Calculated properties

DFT (LDA) predicts that wurtzite magnesium telluride has a Voigt–Reuss–Hill shear modulus of 11.67 GPa, an E$_{Hill}$ of 31.84 GPa, a C$_{11}$ of 55.70 GPa, a C$_{12}$ of 32.98 GPa and a C$_{13}$ of 28.20 GPa.
When Hf (P63/mmc) is measured, the shear modulus is 55.8 GPa (polycrystal average from elastic constants). When Hf (hcp, P63/mmc) is measured, the Poisson's ratio is 0.26. When Hf (hexagonal, P63/mmc) is measured, the Young's modulus is 138 GPa (298 K). PET-MAD-S 1.6 (machine-learned potential) predicts that Hf in Fm-3m has a Voigt–Reuss–Hill shear modulus of 27.69 GPa, an E$_{Hill}$ of 74.10 GPa, a C$_{11}$ of 85.88 GPa, a C$_{12}$ of 71.42 GPa, a C$_{44}$ of 61.86 GPa and an isotropic Poisson ratio (VRH) of 0.338.
SevenNet-0 (machine-learned potential) predicts that sodium azide in R$\bar{3}$m has a Voigt–Reuss–Hill shear modulus of 12.07 GPa, an E$_{Hill}$ of 31.58 GPa, a C$_{11}$ of 36.16 GPa, a C$_{12}$ of 12.07 GPa, a C$_{13}$ of 19.88 GPa and a C$_{33}$ of 102.1 GPa.
PET-OMAD-S (machine-learned potential) gives Ba4TeSe3 in Pm-3m a Voigt–Reuss–Hill shear modulus of 19.09 GPa, an E$_{Hill}$ of 48.62 GPa, a highest zone-center phonon frequency of the computed cell of 133.0 cm⁻¹, an E$_{mix}$ (ref. BaSe and BaTe, both Fm$\bar{3}$m) of 26.38 meV per atom, an isotropic Poisson ratio (VRH) of 0.273 and a v$_L$ (polycrystal) of 3.461 km/s.
Experiment gives CsCl (CsCl type, Pm-3m) at ambient pressure a C12 of 8.82 GPa (single crystal, 298 K) and a C44 of 8.04 GPa (single crystal, 298 K, adiabatic). Experiment gives CsCl (Pm-3m) at ambient pressure a shear modulus of 10 GPa and a C11 of 36.44 GPa (single crystal, 298 K). Experiment gives CsCl (cubic, Pm-3m) at ambient pressure a Young's modulus of 25 GPa (293 K, polycrystal average from single-crystal data) and a Poisson's ratio of 0.27 (polycrystal, 293 K). PET-OMAD-S (machine-learned potential) gives α-cesium chloride (external pressure of 6 GPa) a Voigt–Reuss–Hill shear modulus of 22.96 GPa, an E$_{Hill}$ of 59.15 GPa, a C$_{11}$ of 68.33 GPa, a C$_{12}$ of 35.64 GPa, a C$_{44}$ of 28.83 GPa and an isotropic Poisson ratio (VRH) of 0.288.
DFT-PBEsol predicts that ZrPtGe in F-43m (+1% biaxial strain in the (111) plane) has a Voigt–Reuss–Hill shear modulus of 63.36 GPa, an E$_{Hill}$ of 166.8 GPa, an E(ε) − E(0) of 3.035 meV per atom, a ⟨σ$_∥$⟩ (tension positive) of 2.784 GPa and an isotropic Poisson ratio (VRH) of 0.316.
In the lab, SrO (Fm-3m) shows a shear modulus of 58.7 GPa, a Young's modulus of 142.3 GPa (300 K, Hill average of single-crystal elastic constants), a C11 of 160.1 GPa (rock salt, single crystal), a C12 of 45 GPa (ultrasonic pulse-echo), a C44 of 56 GPa (NaCl type, single crystal, 298 K) and a Poisson's ratio of 0.21 (cubic, 293 K, polycrystal average from single-crystal data). DFT-PBE predicts that rock-salt SrO in Fm-3m has a Voigt–Reuss–Hill shear modulus of 55.41 GPa, an E$_{Hill}$ of 136.5 GPa, a C$_{11}$ of 160.9 GPa, a C$_{12}$ of 46.97 GPa, a C$_{44}$ of 54.40 GPa and an isotropic Poisson ratio (VRH) of 0.232.
PET-OMAD-S (machine-learned potential) predicts that CdTl2Te4 in I-4 has a Voigt–Reuss–Hill shear modulus of 13.64 GPa, an E$_{Hill}$ of 34.59 GPa, a C$_{11}$ of 35.59 GPa, a C$_{12}$ of 18.79 GPa, a C$_{13}$ of 19.57 GPa and a C$_{33}$ of 36.07 GPa.